ErAs (Fm-3m): calculated and measured properties

Formation energy
- lab: -75.6 kcal/mol, or -1.64 eV/atom (formation enthalpy, NaCl structure)
- calculated, PBE: -1.3 eV/atom
- calculated, SevenNet-0 (machine-learned potential): -1.512 eV/atom
- calculated, r2SCAN: -1.799 eV/atom

Volume
- lab: 23.54 Å³/atom (diffraction)
- calculated, r2SCAN: 23.72 Å³/atom
- calculated, MACE-MPA-0 (machine-learned potential): 24.05 Å³/atom
- calculated, PBEsol: 23.38 Å³/atom
- calculated, SevenNet-0 (machine-learned potential): 24.05 Å³/atom
- calculated, MS2: 23.46 Å³/atom
- calculated, PBE: 24.78 Å³/atom

Lattice constant a
- lab: 5.743 Å (NaCl type)
- calculated, PBE: 5.83 Å
- calculated, PBEsol: 5.719 Å